Simulation summary

Task: estimate the PBEsol result for Zn4Mg4Co in P-6.
Answer: electronic density of states near the Fermi level (within about 0.4 eV) 0.529 states/eV per atom

Q: What does HISS give for a neutral vacancy on the Sc sublattice (V_Sc) in Ga3Pt3Sc in R-3 (cell size N_atoms = 28)?
A: The electronic density of states near the Fermi level (within about 0.4 eV) is 0.209 states/eV per atom.

Q: What does BLYP give for a substitutional bismuth impurity at the aluminum site (site 1 of 7) in MoAl₄ in Cm (4.17% Bi)?
A: The electronic density of states near the Fermi level (within about 0.4 eV) is 0.216 states/eV per atom.

Task: estimate the PBEsol result for Cd incorporated on the As sublattice (Cd_As) in Cu3AsS4 in P-43m (on 1 of 4 sublattice sites).
Answer: electronic density of states near the Fermi level (within about 0.4 eV) 0.456 states/eV per atom

Q: What does HISS give for Pt3Mn in P6_3/mmc?
A: The electronic density of states near the Fermi level (within about 0.4 eV) is 0.373 states/eV per atom, the spin polarization near EF is -20.98 % and the maximum atom-resolved spin moment is 4.425 μB.
Measurements on Pt3Mn (Pm-3m) find an ordered moment of 3.6 μB (for Mn, 77 K, neutron diffraction with magnetization).

Task: estimate the r2SCAN result for a neutral Ge interstitial (Ge_i) in Ni7PdGe2Si6 in Pm (cell size N_atoms = 32).
Answer: electronic density of states near the Fermi level (within about 0.4 eV) 0.311 states/eV per atom

Q: What does OFR2 give for O substituting for N (site 2 of 2) in MgSc3N in P1 (1 in 6)?
A: The electronic density of states near the Fermi level (within about 0.4 eV) is 0.921 states/eV per atom.

Task: estimate the r²SCAN+rVV10 result for Zn incorporated on the Fe sublattice (Zn_Fe) in SnFe2Ba3O9 in P4/mmm (on 1 of 4 sublattice sites).
Answer: electronic density of states near the Fermi level (within about 0.4 eV) 0.185 states/eV per atom, cell spin magnetic moment 10.14 μB and maximum atom-resolved spin moment 2.983 μB

Q: What does r2SCAN give for a neutral vacancy on the Sb sublattice (V_Sb) in NbTa2Sb in P4_2/mmc (cell size N_atoms = 32)?
A: The electronic density of states near the Fermi level (within about 0.4 eV) is 0.789 states/eV per atom.

Q: What does PBEsol give for a neutral Ba-on-La antisite in Ba3LaAg4 in P4/mmm (32-atom cell)?
A: The electronic density of states near the Fermi level (within about 0.4 eV) is 0.826 states/eV per atom.

Q: What does HSE06 give for In3CuNi in P3m1?
A: The electronic density of states near the Fermi level (within about 0.4 eV) is 0.200 states/eV per atom.

Task: estimate the LDA result for Cd at a substitutional site (Cd_Co) in face-centered cubic Co (on 1 of 27 sublattice sites).
Answer: electronic density of states near the Fermi level (within about 0.4 eV) 1.214 states/eV per atom, spin polarization near EF -56.78 %, cell spin magnetic moment 41.26 μB and maximum atom-resolved spin moment 1.646 μB

Task: estimate the r2SCAN result for C incorporated on the B sublattice (C_B) in RhIr4Y2B4 in Fmmm (25% C-doped) (remark: doubtful: the average over energy may be far from the value at the Fermi level itself, and can even change the other way).
Answer: electronic density of states near the Fermi level (within about 0.4 eV) 0.304 states/eV per atom

Task: estimate the HSE06 result for Ni6Au5PdCo2 in C2 (remark: doubtful: the cells may be in different spin or electronic states, so their differences needn't come from the stated change).
Answer: electronic density of states near the Fermi level (within about 0.4 eV) 0.252 states/eV per atom and spin polarization near EF -17.74 %

Q: What does r2SCAN give for Sc2Y2O in P4/mmm?
A: The electronic density of states near the Fermi level (within about 0.4 eV) is 1.054 states/eV per atom.

Q: What does r²SCAN+rVV10 give for a neutral Ir antisite on the Ge site (Ir_Ge) in ordered CaIrGe0.5Si0.5 in P4mm (cell size N_atoms = 24)?
A: The electronic density of states near the Fermi level (within about 0.4 eV) is 0.432 states/eV per atom.

Task: estimate the HISS result for MnPt in P4/mmm (remark: doubtful: the run may have ended in a false, metastable or unconverged electronic or spin state).
Answer: electronic density of states near the Fermi level (within about 0.4 eV) 0.258 states/eV per atom and maximum atom-resolved spin moment 4.363 μB
When MnPt (P4/mmm) is measured, the ordered moment is 4.3 μB (for Mn, atomically ordered).

Task: estimate the vdW-DF2 result for a neutral vacancy on the Ag sublattice (V_Ag) in Al7Ag2La2Sr in C2/m (cell size N_atoms = 36).
Answer: electronic density of states near the Fermi level (within about 0.4 eV) 0.472 states/eV per atom

Q: What does HSE06 give for Sb incorporated on the Ti sublattice (Sb_Ti) in L12 Pd3Ti (on 1 of 8 sublattice sites) (remark: doubtful: the average over energy may be far from the value at the Fermi level itself, and can even change the other way)?
A: The electronic density of states near the Fermi level (within about 0.4 eV) is 0.234 states/eV per atom.

Q: What does LDA give for Pb incorporated on the Sb sublattice (Pb_Sb) in AuTi4SbN2 in P-6m2 (on 1 of 4 sublattice sites)?
A: The electronic density of states near the Fermi level (within about 0.4 eV) is 0.731 states/eV per atom.

Task: estimate the r2SCAN result for a neutral vacancy on the Nb sublattice (V_Nb) (site 2 of 2) in Nb2ZrN3 in R32 (cell size N_atoms = 48).
Answer: electronic density of states near the Fermi level (within about 0.4 eV) 0.309 states/eV per atom

Q: What does HSE06 give for a neutral Co antisite on the Sc site (Co_Sc) in CoZrScGe2 in C2/m (cell size N_atoms = 30)?
A: The electronic density of states near the Fermi level (within about 0.4 eV) is 0.327 states/eV per atom, the spin polarization near EF is -3.96 %, the cell spin magnetic moment is 11.18 μB and the maximum atom-resolved spin moment is 2.119 μB.

Q: What does r2SCAN give for Sr incorporated on the Ba sublattice (Sr_Ba) in Al2Mg5Ba in Immm (12.5% Sr-doped)?
A: The electronic density of states near the Fermi level (within about 0.4 eV) is 0.390 states/eV per atom.

Task: estimate the HSE06+D3(BJ) result for Hf3S4Te2 in P-3m1.
Answer: electronic density of states near the Fermi level (within about 0.4 eV) 0.143 states/eV per atom